Calculated properties

Ba6SnO8 in Fm-3m, #225, +3% isotropic strain within the (001) plane | SCAN0 | theoretical smallest valence-to-conduction band gap at the same k-point: 3.515 eV
trüstedtite (trinickel tetraselenide) | GGA-PBEsol | cell volume per atom: 17 A^3/atom; vs expt.: Ni3Se4 (C2/m): volume 16.79 Å³/atom (diffraction)
tetragonal tungsten monoboride, P = 10 GPa | revTPSS | electronic density of states near the Fermi level (within about 0.2 eV): 0.291 states/eV per atom
PdAu6Al in P4/mmm | PBEsol+DMFT | theoretical energy band gap: 0.0 eV
NiAs-type NbS in P63/mmc, -1.5% uniaxial strain along [11-20] | GGA-PBEsol | electronic density of states near the Fermi level (within about 0.2 eV): 0.655 states/eV per atom | average v_F: 5.251 10⁵ m/s | E_strained − E_unstrained: 1.517 meV atom⁻¹ | uniaxial stress (tension positive): -2.372 GPa
La3Cu3Sb4 in I-43d, #220, -1.5% isotropic strain within the (110) plane | HSE | theoretical energy band gap: 0.5 eV
TiMnCo2 in P4/mmm, #123 | r²SCAN (remark: doubtful) | electronic density of states near the Fermi level (within about 0.2 eV): 0.239 states/eV per atom | average v_F: 4.506 10⁵ m/s | spin polarization around the Fermi energy: 65.14 % | maximum site-projected spin moment: 3.322 μ_B
CrBi3Se6S2 in C2/m, on the lattice of CrSb3Se6S2 | r2SCAN+rVV10 | electronic density of states near the Fermi level (within about 0.4 eV): 0.465 states/eV per atom | spin polarization around the Fermi energy: 11.44 % | maximum site-projected spin moment: 2.782 μ_B
V5Ir in Cmmm, #65, P = 8 GPa | rSCAN | R at 589 nm: 63.14 % | RI at 589 nm: 3.462 | imaginary refractive index (589 nm): 4.202 | RI at 193 nm: 1.060 | imaginary refractive index (193 nm): 2.627
Rb2K2CdBi2 in R-3m, #166, +2% isotropic strain within the (10-10) plane | GGA-PBEsol | E_strained − E_unstrained: 2.606 meV atom⁻¹ | average of the two in-plane principal stresses (tension taken as positive): 0.466 GPa
Cd3Hg2ZnS6 in P3m1, #156 | TASK | theoretical smallest valence-to-conduction band gap at the same k-point: 1.505 eV
stannite silver zinc tin sulfide | GGA-PBEsol | cell volume per atom: 22 A^3/atom